How well do first-principles methods describe PbC12N4H10Cl2 (P-1)?

Volume
- calculated, r²SCAN+rVV10: 12.46 Å³/atom
- expt.: 12.64 Å³/atom (100 K, diffraction)